Task: estimate the GGA-PBE result for orthorhombic Li4Sr3Ge2Sb2 (Immm).
Answer: D_calc 4.14 g cm⁻³, E_hull (compound itself excluded from the hull) 37 meV per atom, cohesive energy per atom 2.90 eV atom⁻¹ and DOS at EF 0.32 per eV per atom

Q: What does r²SCAN give for α-quartz GeO2?
A: The high-frequency dielectric constant is 2.95, the frequency of the softest optical mode at the Brillouin-zone center is 121 cm⁻¹ and the max. Gamma-point phonon frequency (incl. LO/TO splitting) is 965 cm⁻¹.
When GeO2 (P42/mnm) is measured, the electronic permittivity is 4.4 (along c).

Q: What does r²SCAN give for cubic perovskite AgZnF3?
A: The D_calc is 6.04 g cm⁻³, the E_hull (compound itself excluded from the hull) is 33 meV per atom and the cohesive energy per atom is 3.39 eV atom⁻¹.

Q: What does r2SCAN+rVV10 give for Sn2Sb2Te5 (R-3m)?
A: The atomic volume is 32.7 Å³/atom.